First-principles data

- Zr4C2SbAs in P-6m2, neutral zirconium vacancy (site 2 of 2), simulation box of 32 atoms: MS0 density of states N(E) averaged over approximately EF ± 0.4 eV 0.415 states/eV per atom
- CoB2SnO6 in R-3, substitutional nitrogen impurity at the oxygen site, site fraction 1/18: r²SCAN0 calculated energy of the lowest unoccupied state relative to the highest occupied state 3.978 eV, net spin magnetization integrated over the cell 10 Bohr magnetons, largest single-site spin moment (m_max) 2.795 Bohr magnetons
- HfZrAg2 in P4mm: rev-vdW-DF2 calculated bandgap 0.0 eV
- ZnTe (zinc telluride) in Pmmn, (010) surface plane, 19.8 Å thin film: HSEsol calculated minimum direct energy gap 2.159 eV [expt.: bulk ZnTe (F-43m): band gap = 2.39 eV (2 K)]
- Ta4ZnGaC2 (tantalum zinc gallium carbide) in P-6m2, (11-20) surface plane, 4.6 Å thin film: hybrid DFT (HSE06) (remark: doubtful: it includes the strain energy of another functional's geometry) surface formation energy 2.8 J m-2
- BaLuCuS3 in Cmcm: DFT (r2SCAN) photon energy at which the absorption coefficient reaches 10 μm⁻¹ 3.392 eV, optical reflectance for 589 nm light 22.50 %, 589 nm refractive index 2.804, k at 589 nm 0.056, 193 nm refractive index 2.410, k at 193 nm 1.476
- Hf3Co4Ge2Si2 in C2/m, substitutional vanadium impurity at the hafnium site (6-fold site), site fraction 1/9: DFT (r2SCAN) density of states N(E) averaged over approximately EF ± 0.4 eV 0.609 states/eV per atom
- Mg-Y-Cu-Zn compound Mg3Y3CuZn2 in P-62m, (10-10) surface plane, 6.4 Å thin film: r²SCAN+SOC vacuum work function 3.0 eV
- ordered Si0.75Ge0.25C in Cm: hybrid DFT (HSE06) calculated bandgap 2.9 eV
- zircon-type bismuth orthovanadate, substitutional hafnium impurity at the vanadium site, with 25% hafnium: PBEsol+U (remark: doubtful) net spin magnetization integrated over the cell 0.257 Bohr magnetons, largest single-site spin moment (m_max) 0.029 Bohr magnetons
- CuAuO2 (copper gold oxide) in P63/mmc, (10-10) surface plane, 10.3 Å thin film: DFT (r2SCAN) mean nearest-neighbour distance 1.932 Å, geometric slab thickness excluding atomic radii 9.660 Å, shortest nearest-neighbor distance 1.901 Å
- Hf2Pt2AlSb (hafnium platinum aluminum antimonide) in Fdd2, neutral antimony on the aluminum site, simulation box of 24 atoms: GAM calculated largest gap near EF 0.892 eV, calculated energy of the lowest unoccupied state relative to the highest occupied state 0.000 eV
- Au-Cu-In compound AuCu2In in I-4m2, substitutional silver impurity at the gold site, site fraction 1/9: HISS density of states N(E) averaged over approximately EF ± 0.4 eV 0.225 states/eV per atom
- Sr-Pd compound Sr2Pd3 in Cmce, (110) surface plane, 7.2 Å thin film: DFT (r2SCAN) calculated bandgap 0.0 eV
- Pt-Ag compound Pt2Ag7 in P-62m: DFT (r2SCAN) density of states N(E) averaged over approximately EF ± 0.4 eV 0.338 states/eV per atom
- MnFe2Ni2 in P4/mmm: hybrid DFT (HSE06) (remark: doubtful: it includes the strain energy of another functional's geometry) formation energy from the elements -0.1 eV per atom
- CsAu2P (cesium gold phosphide) in Cmcm, (010) surface plane, 14.4 Å thin film: hybrid DFT (HSE06) calculated minimum direct energy gap 1.687 eV
- RuOsTe4 (ruthenium osmium telluride) in P2/m, (110) surface plane, 6.4 Å thin film: DFT-PBEsol surface formation energy 0.8 J m-2
- In3Se2 (indium selenide) in R-3m: DFT-PBEsol density of states N(E) averaged over approximately EF ± 0.4 eV 0.300 states/eV per atom
- Mg-Cu-Zn compound Mg4CuZn in I422, (100) surface plane, 6.5 Å thin film: DFT-PBEsol vacuum work function 3.4 eV
- Pt4ZnAl3 in I4/mmm, (100) surface, 8.0 Å film: hybrid DFT (HSE06) (remark: doubtful: it includes the strain energy of another functional's geometry) surface formation energy 1.5 J m-2
- Nb2Te3 (niobium telluride) in C2/m, (100) surface plane, 12.4 Å thin film: v2-sregTM calculated bandgap 0.0 eV
- AlB2As3 in I-4m2, (100) surface, 7.1 Å film: DFT (LDA) vacuum work function 4.9 eV
- HgI2 (mercury diiodide), neutral iodine vacancy (site 1 of 3) in a sheet, simulation box of 24 atoms: DFT (r2SCAN) (remark: doubtful) vacuum work function 4.4 eV